Computed values

monoclinic YLaNa2Se4 (space group P2/m) by r2SCAN → mean atomic volume 27.1 A^3/atom
tetragonal GaCo2FeC (space group P4/mmm) by r2SCAN → electronic DOS in a window of about ±0.4 eV centered on the Fermi energy 0.584 states/eV per atom, spin polarization P close to the Fermi level -34.55 %, maximum phonon frequency at Γ (simulation cell) 734.8 cm-1, largest single-site spin moment (m_max) 2.173 μB
CsIrS2 (space group R3m) by HISS → calculated minimum vertical band gap 3.055 eV
cubic Ni4ZnZr (space group F-43m), pressure: 2.5 GPa by PET-OMat-S (machine-learned potential) (remark: without LO-TO splitting) → top zone-centre optical mode 391 cm-1
monoclinic AuLaSO2 (space group P21), (001) in-plane biaxial strain of -1.2% by HSE06 → mean atomic volume 20.1 A^3/atom
CaIn2PbBr6 (space group R3), +3% uniaxial strain along [0001], other dimensions held by r2SCAN (remark: without LO-TO splitting) → top zone-centre optical mode 174 cm-1
monoclinic Hg2Cd2SeS2Te (space group Pm) by PBEsol (remark: without LO-TO splitting) → top zone-centre optical mode 262 cm-1
Al4Te3SeAt4 (space group P1) by HSE06+D3 → largest Al–ligand distance in the first coordination shell 2.690 Å
monoclinic VTi3C2Si2 (space group Pm) by PBEsol → intrinsic resistivity at 300 K 29.3 uOhm cm
monoclinic Al4In3SbAs6 (space group Cm) by HSEsol → hole effective mass mh* harmonically averaged over directions 0.307 mₑ
CsRbTe2 (space group Pmc21), +2% biaxial strain in the (001) plane by DD-r2SCANH → calculated minimum vertical band gap 2.564 eV
cubic TaHf3P (space group Pm-3m) by PBEsol → incompressibility 137 GPa
tetragonal Zr2Si2TeSe (space group P4mm) by WC → electronic DOS in a window of about ±0.2 eV centered on the Fermi energy 0.152 states/eV per atom
tetragonal AgNi3Fe2 (space group P4/mmm) by r2SCAN (remark: doubtful: it relaxed to a cell whose proportions differ from the given one's by over 8%) → softest optical mode frequency at q = 0 (negative if unstable) 88.41 cm-1
Ca4NSbTe (space group Cmcm) by PBEsol → hole effective mass mh* harmonically averaged over directions 0.251 mₑ, VRH shear modulus G 32.25 GPa, Hill-averaged Young's modulus 79.69 GPa, Poisson's ratio from the Hill-averaged bulk and shear moduli 0.236, longitudinal acoustic velocity (polycrystalline average) 4.843 km s⁻¹
nine-layer rhombohedral RuBaO3, -2.4% axial strain in the [11-20] direction by PET-OMat-S (machine-learned potential) → mean atomic volume 14.1 A^3/atom; vs experiment: unstrained RuBaO3 (R-3m): volume 13.78 Å³/atom (diffraction)